[WC] iron sulfide (FeS), isolated sheet: work function = 4.76 eV
[PBE] niobium tungsten sulfide (NbWS₄), isolated sheet: work function = 5.88 eV
[r2SCAN] hcp Co (0001) surface, 18.1 Å thick film: work function = 4.99 eV [experiment: work function = 5.1 eV (hcp, (0001) face, 300 K, photoemission)]
[LDA] monoclinic RuPdGeSi (100) surface in P2₁, 14.4 Å thick film: work function = 4.64 eV
[PBEsol] Cu, (111) film, about 10 Å thick, with In for the outermost Cu: work function = 3.27 eV
[PBE] ZrSi2 in Cmcm, (001) surface, 7.4 Å film: work function = 4.29 eV [experiment: ZrSi2 (Cmcm): work function = 3.95 eV]
[r2SCAN] monoclinic intermetallic FePtPd₂Ni₂ (100) surface in C2, 8.7 Å thick film: work function = 5.01 eV
[PBE] rhombohedral intermetallic TiAl₄ (112̄0) surface in R3̄m, 4.4 Å thick film: work function = 3.96 eV
[PBE] face-centered cubic Pd (001) surface, 3.9 Å thick film: work function = 5.06 eV [experiment: Pd (fcc, Fm-3m): work function = 5.12 eV]
[PBE] B2 LuAu (110) surface, 20.0 Å thick film: work function = 3.60 eV
[PBEsol] CrTaO4 in Cmmm, (010) surface, 9.8 Å film: work function = 5.36 eV
[PBE] orthorhombic PbSiGe₂ (100) surface in Pmn2₁, 4.2 Å thick film: work function = 4.46 eV
[PBE+D3(BJ)] ScGaS3 in P3m1, sheet, 2 layers (remark: doubtful): work function = 3.62 eV
[PBEsol] Zr2N in P42/mnm, (100) surface, 8.1 Å film: work function = 3.34 eV
[PBE+D3(BJ)] monoclinic tantalum tungsten sulfide (TaWS₄) in Cm, isolated sheet, 1L: work function = 5.81 eV
[PBE] Al₅Ga₃Te₄Se₄, neutral Ga_Se (site 1 of 3) in a sheet, 32-atom host supercell (remark: doubtful): work function = 4.17 eV